Simulation summary

Calculations on tetragonal C$_{2}$HgN$_{2}$ (#122) (pressurized to 1.5 GPa) with rVV10 yield a theoretical smallest direct gap of 4.646 eV.
Calculations on tetragonal Ba$_{2}$FLaO$_{3}$ (#129) with HSE06 hybrid DFT yield a theoretical energy band gap of 3.92 eV.
With GAM, we obtain for rhombohedral Cr$_{3}$S$_{6}$V (#148) (remark: not the ground state) an atomic volume of 18.3 Å³/atom.
Calculations on tetragonal AuCaSiZn$_{2}$ (#107) (under uniaxial strain of -3.6% in the [100] direction) with DFT-LDA yield a density of states N(E) averaged over approximately E$_{F}$ ± 0.2 eV of 0.335 states/eV per atom, a strain energy E$_{s}$ of 7.352 meV per atom and a σ (uniaxial, tension positive) of -3.180 GPa.
With rev-vdW-DF2, we obtain for rhombohedral ClLi$_{4}$N (#166) (biaxial ε$_{∥}$ = +0.5%, (0001) plane) a conduction-band effective mass of 0.39 m_e.
Calculations on orthorhombic SSe$_{2}$Sr$_{3}$ (#71) with r2SCAN meta-GGA yield an atomic volume of 29.8 Å³/atom.
Calculations on tetragonal N$_{3}$Ta$_{4}$ (#139) (under uniaxial strain of +2.4% in the [001] direction) with r2SCAN meta-GGA yield a unit-cell parameter a of 4.360 angstrom, a c-axis lattice parameter of 8.783 angstrom, a D$_{calc}$ of 15.23 g/cc, a mean distance to the closest neighbouring atom of 2.184 angstrom, a shortest Ta–X distance (X in the first shell) of 2.180 angstrom and a maximum first-shell Ta–neighbour separation r$_{max}$ of 2.364 angstrom.
With HISS+SOC, we obtain for BaIn2O4 (I41/amd) (on the lattice of BaAu2O4) a theoretical smallest direct gap of 4.167 eV. Experimentally, unstrained BaIn2O4 (monoclinic, P21/c) has a band gap of 2.8 eV (powder, diffuse reflectance).